{"formula": "Ga3P2As", "sg": "P3m1", "case": "-2.25% biaxial strain in the (0001) plane, other dimensions held", "xc": "GW (G0W0@PBE)", "calculated electronic band gap [eV]": 1.66}
{"formula": "Ta₄Ga₂CN", "sg": "P-3m1, #164", "case": "cell parameters taken from Ta₄Al₂CN", "xc": "HSE06", "calculated electronic band gap [eV]": 0.00}
{"formula": "GdAlO₃", "sg": "R-3c, #167", "xc": "PBEsol", "magnetic moment [μB/atom]": 1.40}
{"formula": "In2Ga2As3Sb", "sg": "P3m1", "case": "at 1.5 GPa", "xc": "GFN1-xTB (tight binding)", "remark": "without LO-TO splitting", "ω_max(Γ) [cm-1]": 259}
{"formula": "PbZnCd₂Se₂Te₂", "sg": "Cm, #8", "xc": "HSE06", "V/N [Å³ per atom]": 31.5}
{"formula": "MoRu₂Al", "sg": "P4/mmm, #123", "xc": "PET-OMAD-S (machine-learned potential)", "V/N [Å³ per atom]": 13.7}
{"formula": "HfWSi", "sg": "P4/nmm, #129", "xc": "rev-vdW-DF2", "V/N [Å³ per atom]": 16.8}
{"formula": "WRu", "sg": "Pm-3m, #221", "xc": "v2-sregTM", "remark": "doubtful", "magnetic moment [μB/atom]": 0.48}
{"formula": "MgTi", "sg": "Cmme, #67", "xc": "HSE06", "remark": "doubtful: it includes the strain energy of another functional's geometry", "E_f [eV atom⁻¹]": 0.03}
{"formula": "orthorhombic Cd₂SnO₄", "case": "biaxially strained by -1.2% in the (100) plane", "measured": "unstrained Cd2SnO4 (Pbam): volume = 12.51 Å³/atom (diffraction)", "xc": "HSE06", "V/N [Å³ per atom]": 12.5}
{"formula": "SrBi2ZrO6", "sg": "R3", "case": "at 4 GPa", "xc": "TM", "V/N [Å³ per atom]": 14.9}
{"formula": "Y₂MoAl₃", "sg": "R-3m, #166", "case": "cell parameters taken from Sc₂MoAl₃", "xc": "rSCAN", "DOS within ~0.2 eV of E_F [states/eV per atom]": 0.662}
{"formula": "Nb4S3Se5", "sg": "P3m1", "case": "-1.2% uniaxial strain along [1-100]", "xc": "v2-sregTM", "DOS within ~0.4 eV of E_F [states/eV per atom]": 0.718}
{"formula": "Sc₃Co₆CdIn₂", "sg": "C2/m, #12", "xc": "LDA (VWN)", "calculated electronic band gap [eV]": 0.00}
{"formula": "SiPb", "sg": "Iba2", "xc": "LDA", "V/N [Å³ per atom]": 25.1}
{"formula": "RhCo₄", "sg": "R-3m, #166", "xc": "PBEsol", "compression modulus [GPa]": 239}
{"formula": "ScHfP2", "sg": "P4/mmm", "xc": "BEEF-vdW", "remark": "without LO-TO splitting", "ω_max(Γ) [cm-1]": 350}
{"formula": "RbLi₅Bi₂", "sg": "P3m1, #156", "xc": "r2SCAN", "E_f [eV atom⁻¹]": -0.58}
{"formula": "ZrTeHCl", "sg": "R3m, #160", "xc": "DD-RSH-CAM", "calculated lowest direct bandgap [eV]": 2.616}
{"formula": "BaBrI", "sg": "P4/nmm, #129", "xc": "PBEsol", "V/N [Å³ per atom]": 36.7}
{"formula": "ZrZnAl₂", "sg": "P4/mmm, #123", "case": "at p = 1.5 GPa", "xc": "PBEsol", "V/N [Å³ per atom]": 16.2}
{"formula": "BaMoF6", "sg": "R-3", "xc": "HSE06", "magnetic moment [μB/atom]": 0.25}
{"formula": "LaRhC2", "sg": "Amm2", "xc": "r2SCAN", "density ρ [g/cc]": 7.329, "mean nearest-neighbour (NN) spacing [angstrom]": 1.908, "average distance from La to its 14 nearest neighbors [angstrom]": 2.995}
{"formula": "Mo₂Pb₃Sb", "sg": "Fmm2, #42", "xc": "LDA (VWN)", "DOS within ~0.2 eV of E_F [states/eV per atom]": 0.670}